Simulation summary

When Pd8SnGe (C2/m) is calculated with rev-vdW-DF2, the density of states within about 0.4 eV of the Fermi level is 0.503 states/eV per atom.
We ran SevenNet-0 (machine-learned potential) on GaCu2Rh (P4/mmm) (uniaxial [110] strain of +1%) and found that its lowest optical phonon at the zone centre (negative if imaginary) is 104.9 cm⁻¹.
When Hf2CuSb3 (P-4m2) is calculated with OFR2, the volume is 21.2 Å³/atom. Experiment gives Hf2CuSb3 (P-4m2) a volume of 22.03 Å³/atom (diffraction).
When Ti2ZrSe6 (P-3m1) (uniaxial [1-100] strain of -2.4%) is calculated with HSE06+D3(BJ), the density of states within about 0.2 eV of the Fermi level is 0.095 states/eV per atom, the energy relative to the unstrained cell is 4.622 meV/atom and the uniaxial stress, positive in tension is -2.835 GPa.